Computed values

CoAsP [No. 4] by PBE → volume 14.4 Å³ per atom
Nb₄TiN₅ [No. 139], +1% biaxial strain in the (100) plane, other dimensions held by r2SCAN → mean distance to the nearest neighbour 2.162 Å, shortest distance from N to its first shell of neighbours 2.065 Å, longest distance from N to its first shell of neighbours 2.310 Å
GeSc₂SeTe₃, isolated sheet by HSEsol (remark: doubtful) → electron affinity 4.56 eV
GaAl₂B₃N₆ [No. 8], -0.75% uniaxial strain along [010] by SevenNet-l3i5+D3(BJ) (machine-learned potential) → volume 8.7 Å³ per atom
t-HfO₂, +1% biaxial strain in the (110) plane by PBEsol (remark: without LO-TO splitting) → highest zone-center phonon 668 cm⁻¹; vs lab value: unstrained HfO2 (monoclinic, P21/c): highest zone-centre phonon 774 cm⁻¹ (highest Raman-active mode, Raman spectroscopy)
NbN [No. 225] by r2SCAN → density of states within about 0.2 eV of the Fermi level 0.472 states/eV per atom, mean Fermi velocity 8.645 10⁵ m/s
RuZrMo₄N₆ [No. 156], +2% uniaxial strain along [1-100], other dimensions held by PBE → mean distance to the nearest neighbour 2.160 Å, shortest distance from Ru to its first shell of neighbours 2.070 Å, longest distance from Ru to its first shell of neighbours 2.291 Å
MoSi2-type Ti₂Zn [No. 139] by WC → theoretical band gap 0.00 eV
K₂InBO₄ [No. 216] by PBEsol (remark: doubtful) → hole mass (harmonic mean over directions) 3.575 m_e
ScReC₂ [No. 194] by PET-OMat-S (machine-learned potential) → shear modulus (Hill average) 168.0 GPa, Young's modulus (Hill average) 415.5 GPa, elastic constant C11 484.2 GPa, elastic constant C12 176.1 GPa, elastic constant C13 141.8 GPa, elastic constant C33 481.8 GPa
TaNbN₂ [No. 44], Imm2 order with 75% unlike pairs by LAK (remark: doubtful: it includes the strain energy of another functional's geometry) → energy relative to the Imm2 order with 58% unlike pairs 2.244 meV/atom
Cs4NiAs2Cl12 [R-3m] by PBEsol → formation energy -1.34 eV per atom
SrO2 [I4/mmm] by MACE-MPA-0 (machine-learned potential) → bulk modulus 83 GPa
ε-Fe by MEAM (force field) → volume 11.4 Å³ per atom; vs lab value: Fe (Im-3m): volume 11.70 Å³/atom (8 K, diffraction)
alpha-CaGe₂, +1% biaxial strain in the (0001) plane by PBEsol → volume 23.4 Å³ per atom
Ti₄In₂CO [No. 164] by MACE-MPA-0 (machine-learned potential) → shear modulus (Hill average) 64.26 GPa, Young's modulus (Hill average) 166.8 GPa, elastic constant C11 212.2 GPa, elastic constant C12 90.10 GPa, elastic constant C13 95.60 GPa, elastic constant C33 253.9 GPa
SiGe [No. 44] by PBE → bulk modulus 75 GPa
La₅YO₉ [No. 156] by PBE (remark: doubtful) → electron effective mass 1.94 electron masses
YNbO₄ [No. 115] by PBEsol → formation energy -3.06 eV per atom
Mg₂PtLi [No. 194] by PBEsol → density 5.954 g/cm³, mean distance to the nearest neighbour 2.637 Å, lattice constant a 4.452 Å, lattice constant c 8.144 Å, mean distance from the Li site to its 3 nearest neighbours 2.570 Å
LaSc2N3 [P-3m1] by PBEsol → bulk modulus 170 GPa
Cd₂HgSTe₂ [No. 156] by PBE → volume 33.4 Å³ per atom
RbCl [No. 221], +3.6% uniaxial strain along [110] by PBEsol → volume 29.9 Å³ per atom; vs lab value: unstrained RbCl (Fm-3m): volume 35.60 Å³/atom (diffraction)
Fe₇W [No. 229] by PBEsol → magnetic moment 1.73 μB per atom